{"compound": "FeNiB2", "space_group": "Amm2", "system": "Cu substituting for Fe, 1 in 6", "method": "DFT (PBE)", "substitution energy [eV]": 1.32}
{"compound": "TaNbC2", "space_group": "P-6m2", "system": "point defect Nb_Ta⁰, 32-atom cell", "method": "DFT-LDA", "mean outward shift of the defect site's first shell of neighbours [Å]": 0.010, "largest shift of a host atom [Å]": 0.013}
{"compound": "YCu", "space_group": "Pm-3m", "system": "(110) surface, 14.7 Å film", "method": "WC", "density of states within about 0.2 eV of the Fermi level [states/eV per atom]": 0.760}
{"compound": "Hf3ZrNb2N6", "space_group": "P3m1", "system": "point defect O_N (site 2 of 6), 1 in 18", "method": "DFT (PBEsol)", "density of states within about 0.4 eV of the Fermi level [states/eV per atom]": 0.341}
{"compound": "(0001)-oriented C40 CrSi2 surface", "system": "4.2 Å film", "experiment": "CrSi2 (P6222): work function 3.78 eV", "method": "LAK", "remark": "doubtful", "work function [eV]": 4.44}
{"compound": "(010)-oriented TaWSi4 surface", "space_group": "Cmmm", "system": "15.9 Å film", "method": "DFT (PBEsol)", "surface energy [J/m²]": 2.49}
{"compound": "ZrTi2SnS8", "space_group": "P2", "system": "sheet, 2 layers", "method": "HSE06 hybrid DFT", "remark": "doubtful: the cells may differ in a second way, such as a distortion that only some of them made, so their differences needn't come from the stated change", "ionization potential [eV]": 6.81}
{"compound": "(100)-oriented ZrTiSi2 surface", "space_group": "Pmn21", "system": "5.6 Å film", "method": "DFT-LDA", "remark": "doubtful: it includes the strain energy of another functional's geometry", "surface energy [J/m²]": 2.23}
{"compound": "W3MoS8", "space_group": "P-6m2", "system": "point defect Mo_i⁰, 48-atom cell", "method": "PBE+D3(BJ)", "largest shift of a host atom [Å]": 0.967}
{"compound": "Ta2Nb4C3", "space_group": "Cm", "system": "Sn substituting for Ta (site 2 of 2), 1 in 6", "method": "DFT-LDA", "density of states within about 0.4 eV of the Fermi level [states/eV per atom]": 0.415}
{"compound": "BiSbSe3", "system": "free-standing 2D crystal", "method": "revTPSS", "theoretical widest gap near the Fermi level [eV]": 0.688, "theoretical gap between filled and empty levels [eV]": 0.688}
{"compound": "(11-20)-oriented Zn2SSe surface", "space_group": "R3m", "system": "3.9 Å film", "method": "PBE0@PBE", "electron affinity [eV]": 2.64}
{"compound": "Na5Cl3I2", "space_group": "C2/m", "method": "PET-OMat-S (machine-learned potential)", "formation energy [eV per atom]": -1.69}
{"compound": "Fe", "space_group": "Fm-3m", "system": "(001) surface, 3.4 Å film", "experiment": "Fe (Im-3m): work function 4.4 eV ((001) face, approximate value)", "method": "DFT (PBEsol)", "work function [eV]": 4.84}
{"compound": "(100)-oriented SrAu2As2 surface", "space_group": "P4/nmm", "system": "9.0 Å film", "method": "DFT (PBEsol)", "work function [eV]": 4.28}
{"compound": "W2MoN3", "space_group": "Cm", "system": "(010) surface, 5.7 Å film", "method": "DFT (PBE)", "work function [eV]": 4.42}
{"compound": "(010)-oriented YSc2N3 surface", "space_group": "Immm", "system": "6.9 Å film", "method": "DFT-LDA", "remark": "doubtful: the gap is so narrow that the bands may be crossed or inverted", "theoretical smallest direct gap [eV]": 0.041}
{"compound": "InGa2As3", "space_group": "Cm", "method": "r2SCAN meta-GGA", "theoretical band gap [eV]": 0.41}
{"compound": "BaGa3Sn2", "space_group": "P-3m1", "method": "r2SCAN meta-GGA", "theoretical band gap [eV]": 0.00}
{"compound": "(0001)-oriented Sc2O3 surface", "space_group": "P-3m1", "system": "11.1 Å film", "method": "SevenNet-0 (machine-learned potential)", "surface energy [J/m²]": 0.39}
{"compound": "AuSn2", "space_group": "Fm-3m", "experiment": "AuSn2 (Pbca): volume 23.88 Å³/atom (diffraction)", "method": "SevenNet-0 (machine-learned potential)", "volume [Å³ per atom]": 26.5}
{"compound": "RuCoNiCu", "space_group": "I-4m2", "method": "DFT (PBEsol)", "formation energy [eV per atom]": 0.21}
{"compound": "MgZn3O4", "space_group": "P3m1", "experiment": "Mg0.25Zn0.75O (alloy, wurtzite, P63mc): band gap 3.8 eV (film, 300 K, optical absorption)", "method": "HSE06@PBE", "theoretical band gap [eV]": 3.01}
{"compound": "HfTiSi2", "system": "(100) film, about 7 Å thick (on the ordered crystal's own axes), with Ta for the outermost Ti", "method": "DFT-LDA", "density of states within about 0.2 eV of the Fermi level [states/eV per atom]": 0.629}